Q: What does PBEsol give for a neutral vacant In site in Pd₅InAs (P4/mmm) (28-atom cell, from the pure elements)?
A: The formation energy is 3.58 eV.

Q: What does PBE give for Te substituting for S in a sheet of gallium(II) sulfide (1 in 18) (remark: doubtful)?
A: The ionization energy is 6.09 eV.

Q: What does PBEsol give for the (100) surface of zircon thorium germanate (10.9 Å film)?
A: The theoretical band gap is 3.64 eV.

Q: What does PBE+D3(BJ) give for a freestanding sheet of tantalum diselenide (P6₃/mmc) (1 layer)?
A: The work function is 5.36 eV.
Measurements on TaSe2 (P63/mmc) find a work function of 5.5 eV (film, 4 layers, in-situ ultraviolet photoemission).